Relaxed structures from a DFT study of Pd on Ge's site in GeSe2 (I-42d)

They can include metastable forms and reference structures, such as a clean host or a free molecule. Learned potentials proposed many of the starting structures, and made any amorphous part.

A periodic cell (15 Ge, 1 Pd and 32 Se atoms, charge -1, net moment 3 μB), relaxed in DD-RSH-CAM:
48
Lattice="-11.5864 0 0 0 -11.5864 0 -5.7932 -5.7932 9.6418" pbc="T T T"
Ge -5.791 -11.585 0.005
Ge -5.799 -5.796 -0.001
Se -4.37 -10.158 1.239
Se -10.095 -10.068 1.206
Se -7.204 -7.263 1.203
Se -1.393 -7.25 1.21
Se -10.208 -4.339 1.205
Se -4.39 -4.34 1.206
Se -1.499 -1.505 1.196
Se -7.218 -1.445 1.212
Ge -11.501 -8.679 2.395
Ge -5.777 -8.689 2.432
Ge -11.685 -2.898 2.383
Ge -5.811 -2.896 2.423
Se -10.164 -13.07 3.536
Se -4.354 -13.092 3.648
Se -12.996 -10.1 3.567
Se -4.313 -7.265 3.609
Se -7.261 -4.315 3.62
Se -7.222 -10.076 3.673
Se -10.148 -7.215 3.671
Se -13.027 -4.363 3.67
Ge -14.428 -8.695 4.791
Ge -8.687 -8.636 4.844
Ge -8.748 -2.886 4.785
Ge -2.909 -2.947 4.84
Se -13.072 -13.062 6.027
Se -7.317 -13.028 5.987
Se -10.114 -10.117 6.019
Se -4.28 -10.147 5.979
Se -13.003 -7.233 5.957
Se -10.161 -4.351 5.964
Se -7.286 -7.214 6.084
Se -4.297 -4.38 6.083
Ge -14.487 -11.602 7.218
Ge -8.701 -11.572 7.218
Ge -14.455 -5.876 7.245
Ge -8.696 -5.696 7.245
Se -13.023 -15.979 8.421
Se -7.29 -15.881 8.424
Se -15.946 -13.013 8.416
Se -10.13 -13 8.443
Se -13.049 -10.178 8.437
Se -7.24 -10.161 8.414
Se -15.837 -7.28 8.438
Se -10.119 -7.176 8.435
Ge -5.802 -11.587 9.629
Pd -5.784 -5.794 9.629

A periodic cell (15 Ge, 1 Pd and 32 Se atoms, charge +1, net moment 3 μB), relaxed in DD-RSH-CAM:
48
Lattice="-11.5864 0 0 0 -11.5864 0 -5.7932 -5.7932 9.6418" pbc="T T T"
Ge -5.781 -11.571 0.003
Se -10.131 -9.864 0.832
Se -1.442 -1.639 0.867
Se -7.201 -7.267 1.205
Se -1.436 -7.224 1.193
Se -10.174 -4.379 1.196
Se -4.397 -4.334 1.182
Se -7.232 -1.383 1.24
Se -4.344 -10.197 1.272
Ge -11.541 -8.654 2.345
Ge -11.656 -2.937 2.333
Ge -5.761 -8.677 2.425
Ge -5.824 -2.911 2.4
Se -10.22 -13.052 3.518
Se -12.942 -10.139 3.547
Se -4.346 -13.107 3.618
Se -4.277 -7.274 3.601
Se -10.141 -7.242 3.615
Se -13.074 -4.357 3.59
Se -7.29 -4.311 3.594
Se -7.223 -10.06 3.661
Ge -14.398 -8.711 4.777
Ge -2.935 -2.967 4.836
Ge -8.764 -2.877 4.761
Ge -8.673 -8.627 4.852
Se -13.088 -13.092 6.019
Se -7.321 -13.074 6.007
Se -10.105 -10.109 6.01
Se -4.265 -10.122 5.988
Se -12.991 -7.26 6.011
Se -10.163 -4.336 5.981
Se -7.265 -7.151 6.08
Se -4.327 -4.444 6.087
Ge -14.481 -11.608 7.21
Ge -8.706 -11.578 7.21
Ge -14.402 -5.837 7.267
Ge -8.738 -5.718 7.259
Se -12.977 -15.931 8.409
Se -15.995 -13.023 8.36
Se -10.133 -13.003 8.429
Se -13.054 -10.187 8.435
Se -7.218 -10.153 8.377
Se -10.136 -7.207 8.44
Se -7.488 -15.896 8.754
Se -15.604 -7.206 8.832
Ge -11.596 -11.598 9.632
Ge -5.806 -11.587 9.61
Pd -5.773 -5.767 9.591

A periodic cell (15 Ge, 1 Pd and 32 Se atoms, charge +3, net moment 3 μB), relaxed in DD-RSH-CAM with forces of up to 0.10 eV/Å left:
48
Lattice="-11.5864 0 0 0 -11.5864 0 -5.7932 -5.7932 9.6418" pbc="T T T"
Ge -5.821 -11.599 0.047
Ge -11.61 -5.766 0.173
Ge -5.766 -5.8 0.204
Se -10.688 -10.956 0.935
Se -0.897 -0.879 0.949
Se -4.363 -10.177 1.216
Se -1.374 -7.423 1.202
Se -7.209 -7.29 1.344
Se -7.271 -1.383 1.286
Se -10.194 -4.322 1.382
Se -4.407 -4.261 1.367
Ge -11.611 -9.027 2.289
Ge -11.541 -2.672 2.409
Ge -5.72 -8.724 2.485
Ge -5.896 -2.833 2.526
Se -9.967 -7.703 3.335
Se -4.249 -7.186 3.526
Se -13.194 -3.976 3.476
Se -13.114 -10.29 3.628
Se -10.124 -12.88 3.696
Se -7.326 -4.29 3.692
Se -4.554 -12.939 3.816
Se -6.9 -10.191 3.92
Ge -14.235 -8.483 4.629
Ge -8.848 -14.494 4.842
Ge -3.047 -14.333 4.927
Ge -8.557 -8.848 4.898
Se -12.618 -7.089 5.577
Se -10.447 -4.343 5.792
Se -7.408 -6.985 5.953
Se -4.247 -4.633 5.974
Se -13.197 -12.878 6.12
Se -10.024 -10.221 6.118
Se -7.366 -13.333 6.329
Se -4.125 -9.411 6.45
Ge -14.118 -5.951 6.95
Ge -9.015 -5.649 7.098
Ge -8.686 -11.644 7.439
Ge -14.439 -11.428 7.504
Se -15.406 -7.706 8.097
Pd -5.761 -5.906 8.135
Se -7.592 -15.762 8.295
Se -13.209 -16.07 8.519
Se -15.967 -12.889 8.49
Se -10.138 -7.19 8.473
Se -10.144 -13.031 8.637
Se -7.252 -10.156 8.59
Se -12.916 -10.085 8.642

A periodic cell (16 Ge and 32 Se atoms), relaxed in HSE06:
48
Lattice="-11.5864 0 0 0 -11.5864 0 -5.7932 -5.7932 9.6418" pbc="T T T"
Ge -11.583 -5.824 0.007
Ge -5.769 -5.809 0.028
Se -10.164 -10.17 1.185
Se -4.347 -10.161 1.202
Se -7.189 -7.27 1.224
Se -1.422 -7.28 1.207
Se -10.159 -4.378 1.212
Se -4.338 -4.371 1.235
Se -7.187 -1.468 1.193
Se -1.413 -1.473 1.177
Ge -11.573 -8.721 2.402
Ge -5.765 -8.723 2.423
Ge -11.574 -2.903 2.398
Ge -5.764 -2.902 2.414
Se -10.12 -13.068 3.6
Se -4.328 -13.056 3.623
Se -7.208 -10.158 3.622
Se -13.005 -10.146 3.615
Se -10.097 -7.306 3.588
Se -4.304 -7.304 3.618
Se -13.013 -4.315 3.621
Se -7.221 -4.317 3.616
Ge -14.467 -14.483 4.826
Ge -14.45 -8.724 4.832
Ge -8.666 -8.727 4.811
Ge -8.688 -2.91 4.816
Se -7.268 -13.06 6.037
Se -10.093 -10.164 6.029
Se -4.296 -10.159 6.045
Se -13.023 -7.265 6.011
Se -7.254 -7.269 6.014
Se -10.116 -4.368 6.004
Se -4.289 -4.371 6.015
Se -13.037 -13.064 6.053
Ge -14.459 -11.604 7.248
Ge -8.677 -11.603 7.249
Ge -14.447 -5.818 7.216
Ge -8.675 -5.81 7.207
Se -13.007 -15.978 8.429
Se -7.213 -15.977 8.402
Se -7.219 -10.176 8.442
Se -15.904 -7.247 8.417
Se -10.109 -7.237 8.425
Se -15.905 -13.025 8.454
Se -10.122 -13.025 8.455
Se -13.013 -10.187 8.461
Ge -11.557 -5.813 9.631
Ge -5.779 -5.826 9.609

A periodic cell (15 Ge, 1 Pd and 32 Se atoms, charge +1, net moment 3 μB), relaxed in HSE06:
48
Lattice="-11.5864 0 0 0 -11.5864 0 -5.7932 -5.7932 9.6418" pbc="T T T"
Ge -5.783 -11.571 0.004
Se -10.128 -9.865 0.85
Se -1.451 -1.641 0.884
Se -7.201 -7.264 1.208
Se -1.45 -7.213 1.2
Se -10.162 -4.397 1.207
Se -4.39 -4.336 1.186
Se -7.243 -1.378 1.247
Se -4.333 -10.199 1.272
Ge -11.54 -8.642 2.343
Ge -11.661 -2.953 2.33
Ge -5.76 -8.678 2.425
Ge -5.824 -2.91 2.4
Se -10.227 -13.058 3.508
Se -12.942 -10.13 3.544
Se -4.346 -13.102 3.619
Se -4.275 -7.271 3.6
Se -10.137 -7.228 3.618
Se -13.083 -4.37 3.595
Se -7.293 -4.311 3.596
Se -7.231 -10.062 3.66
Ge -14.398 -8.71 4.782
Ge -2.936 -2.968 4.84
Ge -8.77 -2.875 4.764
Ge -8.673 -8.621 4.856
Se -13.076 -13.092 6.015
Se -7.311 -13.079 6.006
Se -10.107 -10.112 6.007
Se -4.278 -10.115 5.991
Se -12.974 -7.263 6.008
Se -10.176 -4.333 5.984
Se -7.259 -7.147 6.086
Se -4.325 -4.447 6.095
Ge -14.484 -11.608 7.198
Ge -8.7 -11.578 7.206
Ge -14.391 -5.841 7.266
Ge -8.744 -5.718 7.261
Se -12.959 -15.921 8.396
Se -15.998 -13.025 8.357
Se -10.137 -13.001 8.421
Se -13.05 -10.189 8.422
Se -7.213 -10.145 8.377
Se -10.154 -7.215 8.428
Se -7.481 -15.899 8.742
Se -15.604 -7.211 8.814
Ge -11.596 -11.594 9.632
Ge -5.807 -11.586 9.614
Pd -5.773 -5.773 9.603

A periodic cell (15 Ge, 1 Pd and 32 Se atoms, charge +2, net moment 2 μB), relaxed in DD-RSH-CAM:
48
Lattice="-11.5864 0 0 0 -11.5864 0 -5.7932 -5.7932 9.6418" pbc="T T T"
Ge -5.768 -5.775 0.144
Ge -11.672 -5.82 0.163
Se -11.12 -11.142 0.958
Se -4.295 -10.142 1.246
Se -1.517 -7.422 1.185
Se -7.179 -1.359 1.181
Se -1.252 -1.123 1.221
Se -7.167 -7.29 1.307
Se -4.356 -4.287 1.317
Se -10.312 -4.345 1.401
Ge -11.831 -9.072 2.312
Ge -5.829 -2.828 2.444
Ge -5.714 -8.728 2.491
Ge -11.659 -2.753 2.526
Se -10.056 -7.766 3.145
Se -4.247 -7.262 3.621
Se -7.26 -4.286 3.611
Se -10.148 -12.96 3.691
Se -13.209 -10.333 3.744
Se -13.184 -4.132 3.687
Se -4.497 -12.953 3.756
Se -7.019 -10.211 3.786
Ge -8.664 -8.838 4.763
Ge -8.782 -2.925 4.782
Ge -14.364 -8.623 4.856
Ge -3.066 -14.35 4.956
Se -12.667 -7.242 5.731
Se -10.282 -4.408 5.803
Se -7.359 -7.175 5.862
Se -4.233 -4.722 5.923
Se -10.097 -10.202 6.04
Se -7.347 -13.199 6.19
Se -13.221 -12.975 6.208
Se -4.241 -9.714 6.402
Ge -14.034 -5.889 7.035
Ge -8.745 -5.661 7.052
Ge -8.724 -11.597 7.348
Ge -14.518 -11.436 7.462
Se -7.426 -15.538 8.127
Pd -5.332 -5.175 8.186
Se -12.948 -15.93 8.413
Se -15.48 -7.181 8.371
Se -10.183 -13.005 8.524
Se -7.255 -10.179 8.534
Se -9.949 -7.117 8.47
Se -15.945 -12.933 8.577
Se -12.993 -10.096 8.63
Ge -11.484 -17.34 9.637
